At the PBE+D3(BJ) level, Ti$_{2}$ZrSe$_{4}$Te$_{2}$ (space group C2/m) shows a volume of 23.4 Å³ per atom.
At the MACE-MPA-0 (machine-learned potential) level, Pd2PtNi12 (space group C2/m) shows a volume of 12.0 Å³ per atom.
At the PET-MAD-S 1.6 (machine-learned potential) level, GaF3 (space group R-3c) shows a volume of 11.4 Å³ per atom. In the lab, it shows a volume of 11.77 Å³/atom (293 K, diffraction).
According to WC, HgInGaTe$_{4}$ (space group I$\bar{4}$) has a volume of 32.8 Å³ per atom.
At the DFT-PBE level, Pd5Ni (space group P-3m1) shows a volume of 14.7 Å³ per atom.
According to DFT-r2SCAN, fluorite-type CoSi2 (space group Fm-3m) has a volume of 12.5 Å³ per atom. In the lab, CoSi2 (Fm-3m) shows a volume of 12.87 Å³/atom (diffraction).
At the Stillinger-Weber (force field) level, Cd$_{4}$Hg$_{2}$SeS$_{5}$ (space group P3m1) shows a volume of 25.4 Å³ per atom.
According to DFT-PBEsol, HfZrTiN$_{3}$ (space group C2) has a volume of 10.9 Å³ per atom.
At the MACE-MPA-0 (machine-learned potential) level, ordered Al$_{0.5}$In$_{0.5}$Sb$_{0.75}$As$_{0.25}$ (space group Cmm2) shows a volume of 31.1 Å³ per atom.
At the SevenNet-0 (machine-learned potential) level, BiAlO$_{3}$ (space group I4/mcm) shows a volume of 11.0 Å³ per atom.
At the MACE-MPA-0 (machine-learned potential) level, HfScGaAl (space group Imma) shows a volume of 18.6 Å³ per atom.
According to DFT-PBE, GeSiO4 (space group C2221) has a volume of 15.3 Å³ per atom.
At the DFT-PBE level, MoSiC$_{2}$ (space group R3m) shows a volume of 11.7 Å³ per atom.
According to PET-OMat-S (machine-learned potential), HfZrAl2N4 (space group P2/m) has a volume of 10.5 Å³ per atom.
At the DFT-PBEsol level, CaF2-type PtGa$_{2}$ shows a volume of 17.4 Å³ per atom. Experimentally, it has a volume of 17.21 Å³/atom (diffraction).
At the DFT (LDA) level, 1T-TaS2 (space group P-3m1) shows a volume of 17.8 Å³ per atom. Experiment gives TaS2 (Fmm2) a volume of 35.06 Å³/atom (diffraction).
According to MACE-MPA-0 (machine-learned potential), ordered LaAl$_{0.25}$Ga$_{0.75}$O$_{3}$ (space group R$\bar{3}$) has a volume of 11.9 Å³ per atom.
According to DFT-PBEsol, ordered BiTe$_{0.5}$Se$_{0.5}$ (space group R$\bar{3}$m) has a volume of 29.4 Å³ per atom.
According to DFT-PBE, CsRbZrF$_{6}$ (space group P3m1) has a volume of 19.8 Å³ per atom.
According to PET-OMAD-S (machine-learned potential), W$_{5}$Mo (space group Cmmm) has a volume of 15.6 Å³ per atom.
At the PBE+D3(BJ) level, ordered Mo$_{0.5}$W$_{0.5}$S$_{2}$ (space group C2/m) shows a volume of 17.3 Å³ per atom.
According to MACE-MPA-0 (machine-learned potential), tetragonal TlInTe$_{2}$ has a volume of 35.0 Å³ per atom. When TlInTe2 (I4/mcm) is measured, the volume is 32.38 Å³/atom (diffraction).
At the PBE+D3(BJ) level, Mg$_{2}$SnBr$_{6}$ (space group C2/m) shows a volume of 28.9 Å³ per atom.
At the rev-vdW-DF2 level, C (space group R$\bar{3}$m) shows a volume of 8.9 Å³ per atom. Experimentally, C (Fd-3m) has a volume of 5.67 Å³/atom (293 K, diffraction).
According to DFT-PBE, Sn$_{4}$As$_{3}$ (space group R$\bar{3}$m) has a volume of 26.1 Å³ per atom. In the lab, Sn4As3 (R-3m) shows a volume of 24.76 Å³/atom (diffraction).
According to DFT-PBEsol, CoNiSi$_{4}$ (space group Pmmn) has a volume of 12.6 Å³ per atom.
According to DFT-r2SCAN, Ga$_{2}$AlSb$_{3}$ (space group P3m1) has a volume of 29.1 Å³ per atom.
According to revPBE+D3(BJ), KCdCl$_{3}$ (space group Pm$\bar{3}$m) has a volume of 28.6 Å³ per atom.
According to PBE+D3(BJ), HfSSe (space group P2$_{1}$/m) has a volume of 23.0 Å³ per atom.
At the MACE-MPA-0 (machine-learned potential) level, Ca2Mg2CdO5 (space group Immm) shows a volume of 12.2 Å³ per atom.
According to DFT-PBEsol, HfMoAs4 (space group Cm) has a volume of 17.9 Å³ per atom.
At the revPBE level, 3C-SiC (space group F$\bar{4}$3m) shows a volume of 10.7 Å³ per atom. In the lab, it shows a volume of 10.35 Å³/atom (diffraction).